DFT results

| Formula | Symmetry | System | Functional | Result | experiment |
|---|---|---|---|---|---|
| CoIrNi4Zn2C2 | I4/mmm | - | SCAN | theoretical E_gap 0.0 eV | - |
| PbS | Amm2 | +1% biaxial strain in the (001) plane | r²SCAN | theoretical E_gap 0.3 eV | unstrained PbS (Fm-3m): band gap = 0.41 eV (powder, diffuse reflectance) |
| BaRhTeO6 | P312 | - | TPSS | magnetization M 0.1 Bohr magnetons per atom | - |
| ZrTaSnS6 | Cm | +0.5% biaxial strain in the (001) plane | r2SCAN+D3(BJ) | length of lattice vector a 13.34 Å; b 3.575 Å; lattice parameter c 8.590 Å; ρ 4.877 g/cm^3; avg. NN distance r_NN 2.499 Å; shortest center-to-vertex distance in the Sn coordination polyhedron 2.558 Å | - |
| Mn2Co3Ga | P-3m1 | - | SOGGA | volume 11 Å^3/atom | - |
| Ge3SSe3Te2 | Cm | - | rev-vdW-DF2 | density of states N(E) averaged over approximately E_F ± 0.2 eV 0.392 states/eV per atom | - |
| Rh3Ni7 | C2/m | +2% biaxial strain in the (100) plane | vdW-DF-cx | magnetization M 0.6 Bohr magnetons per atom | - |
| CaPbSn4 | Immm | - | GGA-PBEsol | theoretical E_gap 0.0 eV | - |
| Sc6PSb5 | C2/m | fixed Sc6PAs5 cell | GGA-PBEsol | density of states N(E) averaged over approximately E_F ± 0.4 eV 0.228 states/eV per atom | - |
| Li2CdGeSe3Te | Cm | - | GGA-PBEsol | average electron effective mass 0.16 mₑ | - |
| C10H6B2F4N4 | C2/m | at a pressure of 2 GPa | HSE06+D3(BJ) | lowest optical phonon frequency at Γ (imaginary shown as negative) 75.20 cm-1 | - |
| Zr3Zn4Si2 | P-62m | - | HSE | formation energy from the elements -0.5 eV per atom | - |